WSiC2 [I-42d], +1% biaxial strain in the (001) plane
functional: MACE-MPA-0 (machine-learned potential)
average volume per atom: 11.7 Å3/atom

ZrTiC2 [R-3m]
functional: optB86b-vdW
average volume per atom: 11.5 Å3/atom

AlGa5N5P [P3m1]
functional: PET-OMAD-S (machine-learned potential)
average volume per atom: 12.4 Å3/atom

In5NAs4 [Cm]
functional: PBE
average volume per atom: 26.3 Å3/atom

Al2AsSb [P4/mmm]
functional: r2SCAN
average volume per atom: 21.0 Å3/atom

FeNi3 [Pmmn]
functional: PBE
average volume per atom: 11.1 Å3/atom
measured: FeNi3 (Pm-3m): volume 11.14 Å³/atom (diffraction)

InGaSe2 [P-3m1]
functional: PET-OMAD-S+D3(BJ) (machine-learned potential)
average volume per atom: 25.2 Å3/atom

GaInS2 [I222]
functional: PET-MAD-S 1.6 (machine-learned potential)
average volume per atom: 23.4 Å3/atom

α-quartz SiO2, -1% biaxial strain in the (0001) plane
functional: Tersoff (force field)
average volume per atom: 13.6 Å3/atom
measured: unstrained SiO2 (P3221): volume 12.57 Å³/atom (diffraction)

CuO [P42/mmc], -1% uniaxial strain along [100]
functional: PBEsol
average volume per atom: 10.7 Å3/atom
measured: unstrained CuO (C2/c): volume 9.85 Å³/atom (diffraction)

Fe2Cs2As2O9 [P-1]
functional: PBE+U
average volume per atom: 19.7 Å3/atom

VTi2Hf2N5 [R-3m], -3% uniaxial strain along [11-20]
functional: PBE
average volume per atom: 10.1 Å3/atom

vacancy-ordered double perovskite Rb2PtCl6 [Fm-3m]
functional: LDA
average volume per atom: 24.2 Å3/atom
measured: volume 26.81 Å³/atom (diffraction)

NbP [I41md]
functional: r2SCAN
average volume per atom: 15.9 Å3/atom

C49 TiGe2
functional: PBEsol
average volume per atom: 15.7 Å3/atom
measured: TiGe2 (Fddd): volume 15.97 Å³/atom (diffraction)

MnRuO4 [Cmmm]
functional: PET-OMat-S (machine-learned potential)
average volume per atom: 10.6 Å3/atom

V2Co [Fm-3m]
functional: SevenNet-0 (machine-learned potential)
average volume per atom: 14.2 Å3/atom

CoNiSi4 [I41/amd], +1.6% uniaxial strain along [110]
functional: GFN1-xTB (tight binding)
average volume per atom: 14.2 Å3/atom

Sn3Ag11NiSb [Pm], -1% biaxial strain in the (100) plane
functional: MACE-MPA-0 (machine-learned potential)
average volume per atom: 18.9 Å3/atom

MgZn2O3 [P-3m1], at 9 GPa
functional: PBE
average volume per atom: 9.5 Å3/atom

Ni2PtCoSi4 [Pm]
functional: TPSS
average volume per atom: 12.6 Å3/atom

ZnCdS2 [P3m1], +2.4% biaxial strain in the (0001) plane
functional: PET-OMat-S+D3(BJ) (machine-learned potential)
average volume per atom: 22.9 Å3/atom

Ga4Pt4YLa [P4mm]
functional: PET-OMat-S (machine-learned potential)
average volume per atom: 19.3 Å3/atom

SnSiGe2 [P3m1], +3% biaxial strain in the (0001) plane
functional: PET-OMAD-S (machine-learned potential)
average volume per atom: 25.9 Å3/atom